DFT results

Ba-Au-Sn compound Ba₂Au₂Sn in #71, +3% (100) biaxial strain
functional: r²SCAN
distance from barium to the furthest atom in its first coordination sphere: 4.226 Å
lattice strain perpendicular to the (100) planes: -2.639 %

titanium aluminide in #194
functional: PBEsol+DMFT
theoretical Eg: 0.00 eV
expt.: TiAl (P4/mmm): band gap 0 eV (metallic, no gap)

SrCaCdAsP in Cmc21
functional: SOGGA
CBM effective mass: 0.34 m_e

Mg-Hf-Zr-In compound Mg₂HfZr₃In₆ in #107
functional: PET-OMAD-S (machine-learned potential)
volume: 21.4 A^3/atom

Sr-Ag-In compound SrAgIn₂ in #160
functional: optB88-vdW
E_form: -0.32 eV/atom

BaYAgS2Se in Cmcm
functional: PBEsol
minimum optical phonon frequency ω_min at the Γ point (imaginary modes negative): 33.67 cm⁻¹

Zr-Ag-Cu compound Zr₂AgCu in #123
functional: LDA (VWN)
theoretical Eg: 0.00 eV

Al1 As4 In4 P1 in #44, +2% strain applied along the [100] axis
functional: SOGGA11
strain energy: 1.901 meV/atom
tension-positive uniaxial stress: 1.172 GPa